Crystal & Space group & System & Method & Remark & Result & experiment \\
\hline
Ti$_3$Ir & Fm$\bar{3}$m & neutral vacancy on the Ti sublattice (VTi) (next to 8 Ti), in the iridium-rich limit, using a cell of 32 atoms & r²SCAN & - & defect formation energy -0.4 eV & - \\
InGa3Al4Sb8 & C2 & - & HSE & - & density 4.886 g/cm³; mean distance to the nearest neighbour 2.674 Å; lattice constant a 12.40 Å; lattice constant b 12.41 Å; lattice constant c 8.772 Å; β of the conventional cell 134.9 ° & - \\
strontium orthovanadate & R$\bar{3}$m & - & RS-DDH & - & computed widest gap near the Fermi level 6.306 eV; computed gap between filled and empty levels 6.306 eV & band gap 3.75 eV (powder, UV-vis diffuse reflectance) \\
Hf$_5$MnFe$_4$ & P4/mmm & - & r²SCAN & doubtful & largest spin moment on one atom 0.992 μB & - \\
ordered Cd$_{0.5}$Zn$_{0.5}$S$_{0.8}$Se$_{0.2}$ & Cm & neutral vacancy on the S sublattice (VS) (site 4 of 8), 40-atom cell, chemical potentials of the pure elements & SOGGA & doubtful: it includes the strain energy of another functional's geometry & defect formation energy 2.7 eV & - \\
Sr2Cu3AuSn4 & P1 & - & r²SCAN & - & mean distance from Au to its 6 nearest neighbours 2.744 Å & - \\
VSnS4 & Imma & - & TM & - & net moment 0.2 μB per atom & - \\
AgNCO & P21/m & Ni substituting for Ag, 1 in 8 & HSE & - & computed gap between filled and empty levels 3.099 eV; net spin moment of the cell 1 μB; largest spin moment on one atom 0.939 μB & - \\
Ta$_2$Co$_2$AlSb & I$\bar{4}$2d & neutral vacancy on the Co sublattice (VCo), 24-atom cell, chemical potentials of the pure elements & mBEEF & doubtful: it includes the strain energy of another functional's geometry & defect formation energy 3.8 eV & - \\
Sn4S3SeTe4 & P3m1 & neutral Se-on-S antisite (site 3 of 3), 36-atom cell & HSE06+D3(BJ) & - & density of states within about 0.4 eV of the Fermi level 0.160 states/eV per atom & - \\
GaBP$_2$ & P$\bar{4}$m2 & Si-on-P substitution (SiP), sublattice concentration 1/16 & HSE & doubtful & net spin moment of the cell 0.000 μB; largest spin moment on one atom 0.000 μB & - \\
Co$_2$ZrSi$_2$ & I4/mmm & In-on-Si substitution (InSi), sublattice concentration 1/10 & DFT-LDA & - & density of states within about 0.4 eV of the Fermi level 0.649 states/eV per atom & - \\